- InLiO in C2/m, at 8 GPa: DFT-r2SCAN cell volume per atom 14.6 Å³ per atom
- VTaO₄ in Cmmm: DFT-PBE cell volume per atom 11.3 Å³ per atom
- Nb₂Hf₃O₁₀ in I4/mmm, -1.2% biaxial strain in the (001) plane: DFT-r2SCAN cell volume per atom 10.3 Å³ per atom
- Zr4Hf3N7 in C2/m, +3% biaxial strain in the (001) plane: MACE-MPA-0 (machine-learned potential) cell volume per atom 12.4 Å³ per atom
- AlGaCu₂O₄ in Pnnm, -1.5% biaxial strain in the (001) plane: DFT-PBEsol cell volume per atom 10.2 Å³ per atom
- Sn₂AuCu₂Ni in I4mm: PET-OMat-S (machine-learned potential) cell volume per atom 16.9 Å³ per atom
- AuNi in R3̄m: AM05 cell volume per atom 13.9 Å³ per atom
- willemite-II Si₃N₄, -0.5% biaxial strain in the (001) plane: DFT-PBEsol cell volume per atom 9.6 Å³ per atom [lab value: unstrained Si3N4 (P63/m): volume = 10.40 Å³/atom (295 K, diffraction)]
- ordered In₀.₅Ga₀.₅As in P3m1: DFT-PBE cell volume per atom 26.7 Å³ per atom
- PbGeTi2O6 in I4mm, -1% biaxial strain in the (001) plane: DFT-PBE cell volume per atom 13.9 Å³ per atom
- Au₃Li₂Cl₆ in C2/m, at 1.5 GPa: DFT-PBE cell volume per atom 22.2 Å³ per atom
- NiBa₂O₃F in P4/nmm: PBE+U cell volume per atom 15.9 Å³ per atom
- SnMoS2Se2 in P-6m2, +1% biaxial strain in the (0001) plane: rev-vdW-DF2 cell volume per atom 21.7 Å³ per atom
- In2Al3N2As3 in R3m: DFT-PBEsol cell volume per atom 19.4 Å³ per atom
- KO in P6̄2m: PET-OMat-S (machine-learned potential) cell volume per atom 18.9 Å³ per atom [lab value: KO (Cmce): volume = 19.10 Å³/atom (diffraction)]
- ordered Zr₀.₅Ti₀.₅Si in Pmmn, at 8 GPa: PET-OMat-S (machine-learned potential) cell volume per atom 15.7 Å³ per atom